Calculated properties

We ran r²SCAN on Na3LuSnO5 (sodium lutetium tin oxide) in C2/m, monoclinic (gap: HSE06, wavelength: 589, thickness: 500) and found that its computed Kane energy of the transition across the least direct gap is 2.47 eV.
When intermetallic GdZnSn in P3m1, trigonal is calculated with r²SCAN, the volume is 23.9 Å³/atom.
When SrMnSi (strontium manganese silicide) in P4/nmm, tetragonal is calculated with r²SCAN, the formation energy is -0.46 eV/atom.
When cubic perovskite thallium manganese chloride is calculated with r²SCAN, the largest atomic moment is 4.37 μB, the magnetisation is 0.00 T and the lead of parallel spins over the best other order is -74 meV per magnetic atom. Measurements on TlMnCl3 (phase not stated) find an ordered moment of 4.7 μB (for Mn, 77 K).
When Sr2MnWO6 (strontium manganese tungsten oxide) in P21/c, monoclinic is calculated with r²SCAN, the largest atomic moment is 4.12 μB, the magnetisation is 0.00 T and the lead of parallel spins over the best other order is -21 meV per magnetic atom. In experiments on it, the ordered moment is 4.54 μB (for Mn, 2.4 K, neutron powder diffraction).
We ran r²SCAN on Li3CuO2 in P42/mcm and found that its net magnetic moment is 0.00 μB/atom.
We ran r2SCAN+rVV10 on Ca2NI in P63/mmc and found that its formation energy is -1.43 eV/atom.
We ran GGA-PBE on intermetallic K7Au6 in I4/mmm, tetragonal and found that its volume is 35.2 Å³/atom.
When TlHgF3 (thallium mercury fluoride) in P63mc, hexagonal is calculated with HSE, the formation energy is -1.56 eV/atom.
When NaCaSiO3(OH) in P21 is calculated with r2SCAN+rVV10, the computed least direct gap is 5.22 eV.
When RbCaAlF6 in F-43m is calculated with DD-r2SCANH with spin-orbit coupling, the excess of the least direct gap over the band gap by DD-r2SCANH is 0.00 eV.
We ran r2SCAN+rVV10 with independent particles and HSE06's gap, at long wavelengths on RaPtI6 (radium platinum iodide) in C2/c, monoclinic (gap: HSE06, wavelength: 589, thickness: 500) and found that its long-wave refractive index by independent particles is 2.80 and its long-wave birefringence by independent particles is 0.252.
When H-lanthanum borate (gap: HSE06) is calculated with the Bethe-Salpeter equation (on r2SCAN's bands), the binding energy of the lowest singlet exciton by the Bethe-Salpeter equation is 1.094 eV, the height of the first bright exciton above the lowest singlet is 253 meV, the total oscillator strength of the first bright exciton is 0.29 per nm³, the best-polarised oscillator strength of the first bright exciton is 0.9 per nm³ and the height of the lowest singlet exciton above the lowest triplet is 27.4 meV.
When TlAgPbTe2 (thallium silver lead telluride) in R-3m, rhombohedral is calculated with r2SCAN+rVV10, harmonic, the lowest optical phonon at Γ (negative if imaginary) by r2SCAN is 15 cm⁻¹, the highest phonon at Γ without the LO shift by r2SCAN is 136 cm⁻¹, the lowest phonon among the waves that double the cell (negative if imaginary) by r2SCAN is -2 cm⁻¹ and the top of the phonon spectrum by r2SCAN is 138 cm⁻¹.
We ran r2SCAN+D4 on ordered NbI2.5Br1.5 in P1, triclinic (gap: HSE06, wavelength: 589, thickness: 500) and found that its computed Kane energy of the transition across the least direct gap is 0.00 eV.
When lutetium oxysulfide in P-3m1, trigonal is calculated with HSE, the computed band gap is 4.18 eV. As measured, it has an optical gap of 4.48 eV (at an unstated temperature, by diffuse reflectance, on a powder).